bcc tungsten by DFT (PBE) → density of states within about 0.4 eV of the Fermi level 0.461 states/eV per atom
(100)-oriented W2MoGe2Si4 surface (Fmm2), 9.2 Å slab by r2SCAN meta-GGA → work function 4.36 eV
(001)-oriented tetragonal γ-lithium aluminate surface, 6.3 Å slab by WC → surface energy 1.82 J/m2
WGeSi (P4/mmm) by WC (remark: doubtful: it includes the strain energy of another functional's geometry) → formation energy -0.19 eV/atom
InGaS3 (R32), (10-10) surface, 5.6 Å film by DFT (PBE) → electron affinity 4.42 eV
NaAlSi (P4/nmm), iron atom occupying an aluminum lattice site (Fe_Al), biaxial ε∥ = +0.75% on (001), doping level 1/8 by DFT (PBEsol) → substitution energy 0.58 eV
SiCO4 (P21), aluminum atom occupying a carbon lattice site (Al_C), substitution level 1/4 by HSE06 hybrid DFT → calculated widest gap near the Fermi level 7.152 eV, calculated gap between filled and empty levels 0.338 eV, net spin moment of the cell 1 μB, largest spin moment on one atom 0.285 μB
BaRhAgAs2 (I-4m2) by PET-MAD-S 1.6 (machine-learned potential) → volume 22.6 Å³/atom
MgZnO2 (P4/mmm) by HSE06 hybrid DFT → calculated band gap 3.22 eV; vs measured: Mg0.5Zn0.5O (alloy): band gap = 4.5 eV (film)
(010)-oriented In3PAsSb surface (Imm2), 8.9 Å slab by DFT (PBEsol) (remark: doubtful: it includes the strain energy of another functional's geometry) → surface energy 0.49 J/m2
Ba3Sn2RuO9 (P-3m1) by DFT (PBEsol) → density 7.231 g/cm³, mean distance to the nearest neighbour 2.199 Å, lattice constant a 5.784 Å, lattice constant c 7.090 Å, mean distance from Sn to its 6 nearest neighbours 2.063 Å, mean distance from Ru to its 6 nearest neighbours 2.011 Å
NaNbO3 (R3c), (11-20) surface, 8.1 Å film by DFT (PBE) → calculated smallest direct gap 2.936 eV; vs measured: bulk NaNbO3 (Pbcm): smallest direct gap = 4.45 eV (295 K, spectroscopic ellipsometry)